First-principles data

Q: What does GGA-PBEsol give for LaHF (space group F$\bar{4}$3m) (at 12 GPa)?
A: The volume is 14 Å³/atom.

Q: What does PBE+D3(BJ) give for VBrCl (space group Cm) (at 2 GPa)?
A: The volume is 21 Å³/atom.

Q: What does r²SCAN give for Ga2PSb (space group P-4m2) (P-4m2 order with 50% unlike pairs)?
A: The volume is 24 Å³/atom.

Q: What does PET-MAD-S 1.6 (machine-learned potential) give for BaGa2H2 (space group P-3m1) (-3% uniaxial strain along [0001])?
A: The volume is 17 Å³/atom.
Experiment gives unstrained BaGa2H2 (P-3m1) a volume of 17.40 Å³/atom (diffraction).

Q: What does LDA give for TiSiS$_{2}$ (space group Pmm2) (+1.5% uniaxial strain along [100])?
A: The volume is 16 Å³/atom.

Task: estimate the PET-OMAD-S (machine-learned potential) result for delafossite CuRhO2 (space group R-3m).
Answer: volume 12 Å³/atom
Experimentally, it has a volume of 11.71 Å³/atom (diffraction).

Q: What does GGA-PBEsol give for Ag$_{6}$GaSn (space group Pmm2) (+3% biaxial strain in the (001) plane)?
A: The volume is 18 Å³/atom.

Task: estimate the GGA-PBEsol result for Co$_{3}$Sn$_{3}$Si (space group Cm) (+2% biaxial strain in the (001) plane).
Answer: volume 16 Å³/atom